Calculated properties

Hg3MgTe5Zn (space group R3m, rhombohedral)
functional: PBEsol
volume: 32.9 Å³/atom

AsB2P (space group Cm, monoclinic)
functional: r²SCAN
arithmetic mean of the Voigt and Reuss shear moduli: 155.4 GPa
Hill-averaged Young's modulus: 350.1 GPa
maximum zone-centre phonon frequency ω_max of the modelled cell: 775.1 1/cm
excess enthalpy over a mechanical mixture of P63mc BP and P63mc BAs: 16.25 meV atom⁻¹
isotropic Poisson ratio (VRH): 0.126
empirical Vickers hardness estimate: 23.46 GPa

Hg2PbSe5Zn2 (space group I-4m2, tetragonal)
functional: vdW-DF-cx
theoretical band-gap energy: 0.43 eV

BaCaNi2Si2 (space group P4mm, tetragonal)
functional: MACE-MPA-0 (machine-learned potential)
volume: 22.9 Å³/atom

MgS (space group R3m)
functional: PBEsol
remark: without LO-TO splitting
ω_max(Γ): 390 1/cm
observed: MgS (Fm-3m): highest zone-centre phonon 240 cm⁻¹ (infrared spectroscopy)

NNbTa (space group P-3m1, trigonal)
functional: r²SCAN
density of states within about 0.2 eV of the Fermi energy: 0.420 states/eV per atom
direction-averaged Drude plasma frequency: 5.971 eV
in-plane Drude plasma frequency: 5.547 eV
Drude plasma energy ħω_p along the c axis: 6.738 eV
direction-averaged resistivity scaling figure of merit (ρ_0λ): 9.962 10⁻¹⁶ Ω m²
in-plane ρ_0 × λ (⊥ c): 11.07 10⁻¹⁶ Ω m²

Fe2MnNi (space group I4/mmm, tetragonal)
functional: MEAM (force field)
arithmetic mean of the Voigt and Reuss shear moduli: 47.48 GPa
Hill-averaged Young's modulus: 129.4 GPa
C11: 194.7 GPa
C12: 146.2 GPa
C13: 138.4 GPa
C33: 182.5 GPa

CdO2Zn (space group P63/mmc, hexagonal)
functional: r²SCAN
lowest zone-center optical phonon frequency (negative if imaginary): -26.68 1/cm